Compound & Space group & Method & Result & lab value \\
\hline
LaMnO$_{3}$ (lanthanum manganese oxide) & R$\bar{3}$c, no. 167 & r²SCAN & density 6.71 g/cm³; cohesive energy 6.14 eV/atom; states at Fermi level 0.11 per eV per atom & density = 6.785 g/cm³ (trigonal R-3c, polycrystal, XRD Rietveld); LaMnO3 (perovskite, Pnma): cohesive energy = 6.084 eV per atom \\
CaFeO$_{3}$ (calcium ferrate(IV)) & Pnma, no. 62 & r²SCAN & volume 10.5 Å³ per atom & - \\
Rb2NaLaAs2 & Ibam & r²SCAN & theoretical band gap 1.37 eV & - \\
elpasolite caesium silver bismuth bromide & - & HSE & theoretical band gap 2.14 eV & band gap = 2.3 eV (cubic double perovskite, powder, UV-Vis absorption) \\